{"formula": "NbMoTe3", "sg": "P21/m", "xc": "vdW-DF-cx", "remark": "doubtful: it includes the strain energy of another functional's geometry", "heat of formation [eV atom⁻¹]": -0.27}
{"formula": "LaRh3", "sg": "No. 166", "case": "at a pressure of 3 GPa", "xc": "DFT (PBEsol)", "average volume per atom [Å3/atom]": 17.3, "measured": "LaRh3 (R-3m) at ambient pressure: volume 18.06 Å³/atom (diffraction)"}
{"formula": "M'-yttrium orthotantalate", "case": "sheared by +2.25% between the [010] and [100] axes", "xc": "DFT (PBE)", "mean distance to the closest neighbouring atom [Å]": 1.990, "minimum first-shell coordination distance d_min of Ta [Å]": 1.884, "d_max from Ta to its first coordination shell [Å]": 2.237}
{"formula": "Be2Si", "sg": "No. 225", "case": "under biaxial strain of -1% in the (001) plane", "xc": "RPBE+D3", "electronic density of states near the Fermi level (within about 0.2 eV) [states/eV per atom]": 0.134, "energy relative to the unstrained structure [meV atom⁻¹]": 0.899, "average in-plane normal stress (+ tensile, − compressive) [GPa]": -1.263}
{"formula": "Mg3CdZn4Te8", "sg": "Pm", "xc": "MACE-MPA-0 (machine-learned potential)", "bulk modulus [GPa]": 40}
{"formula": "HfZr2O6", "sg": "Immm", "case": "at 2.5 GPa", "xc": "DFT-LDA", "d_max from Hf to its first coordination shell [Å]": 2.159, "dilatation ΔV/V [%]": -0.884}
{"formula": "Nb2W2SSe7", "sg": "No. 6", "case": "under biaxial strain of +2% in the (001) plane", "xc": "PBE+D3(BJ)", "average volume per atom [Å3/atom]": 20.8}
{"formula": "BiSb3Se3Te3", "case": "2D form, +1% in-plane uniaxial strain perpendicular to the shortest lattice vector", "xc": "DFT (PBEsol)", "cell length a [Å]": 4.135, "length of lattice vector b [Å]": 7.255, "mean distance to the closest neighbouring atom [Å]": 2.860, "distance between the outermost atomic planes [Å]": 7.319, "minimum first-shell coordination distance d_min of Se [Å]": 2.710, "d_max from Se to its first coordination shell [Å]": 2.888}
{"formula": "NaCl-type strontium monoselenide", "xc": "GW (G₀W₀@PBEsol)", "calculated band-gap energy [eV]": 3.59, "measured": "band gap 3.81 eV (NaCl structure, 2 K, indirect, X-Gamma)"}
{"formula": "La2TiFeO6", "sg": "P4/mmm", "xc": "revTPSS", "electronic density of states near the Fermi level (within about 0.2 eV) [states/eV per atom]": 0.201, "electron spin polarization in an energy window around EF [%]": -64.07}
{"formula": "tungstia (WO3)", "sg": "No. 129", "case": "under biaxial strain of -3% in the (001) plane", "xc": "r2SCAN meta-GGA", "average volume per atom [Å3/atom]": 13.7, "measured": "unstrained WO3 (P4/nmm): volume 13.83 Å³/atom (diffraction)"}
{"formula": "HfZrNb2N4", "sg": "No. 10", "case": "under biaxial strain of +1.6% in the (001) plane", "xc": "DFT (PBEsol)", "average volume per atom [Å3/atom]": 11.2}
{"formula": "Zn4Te3Se", "sg": "No. 215", "xc": "DFT (PBEsol)", "remark": "without LO-TO splitting", "ω_max(Γ) [cm⁻¹]": 190}
{"formula": "indium(II) telluride (InTe)", "sg": "No. 194", "case": "ε_biax = -3.6% in the (0001) plane, all other strains zero", "xc": "PBE+D3", "energy relative to the unstrained structure [meV atom⁻¹]": 21.69, "average in-plane normal stress (+ tensile, − compressive) [GPa]": -2.813}
{"formula": "VMoTe4", "sg": "No. 187", "xc": "rev-vdW-DF2", "electronic density of states near the Fermi level (within about 0.2 eV) [states/eV per atom]": 0.301, "electron spin polarization in an energy window around EF [%]": -24.81, "largest atomic spin magnetic moment [μ_B]": 0.854}
{"formula": "CuAu-ordered InGaSb2", "sg": "No. 115", "case": "uniaxial strain ε = +1.2% along [100]", "xc": "DFT (PBE)", "energy relative to the unstrained structure [meV atom⁻¹]": 0.835, "uniaxial stress (tension positive) [GPa]": 0.684}
{"formula": "tetragonal lead(II) titanate", "xc": "HSEsol", "calculated band-gap energy [eV]": 2.83}
{"formula": "Sn2PbSi5", "sg": "Pm", "case": "+1.2% biaxial strain in the (001) plane", "xc": "GFN1-xTB (tight binding)", "average volume per atom [Å3/atom]": 26.9}
{"formula": "TaRhCu2", "sg": "No. 123", "xc": "BLYP", "remark": "doubtful: it includes the strain energy of another functional's geometry", "heat of formation [eV atom⁻¹]": 0.04}
{"formula": "TiSi2O6", "sg": "C2", "case": "-3% biaxial strain in the (001) plane", "xc": "DFT (PBE)", "cell length a [Å]": 9.175, "length of lattice vector b [Å]": 4.891, "lattice parameter c [Å]": 5.786, "D_calc [g/cm³]": 2.559, "mean distance to the closest neighbouring atom [Å]": 1.649, "minimum first-shell coordination distance d_min of O [Å]": 1.626}
{"formula": "tritin tetranitride (Sn3N4)", "sg": "No. 159", "xc": "PET-MAD-S 1.6+D3(BJ) (machine-learned potential)", "heat of formation [eV atom⁻¹]": 0.15}
{"formula": "Zr3CN2", "sg": "No. 12", "xc": "WC", "electronic density of states near the Fermi level (within about 0.4 eV) [states/eV per atom]": 0.289}
{"formula": "CuZnS2", "sg": "No. 26", "xc": "DFT (PBE)", "average volume per atom [Å3/atom]": 19.0}
{"formula": "PtPF", "sg": "No. 156", "case": "at a pressure of 2 GPa", "xc": "HSE06 hybrid DFT", "calculated smallest valence-to-conduction band gap at the same k-point [eV]": 2.274}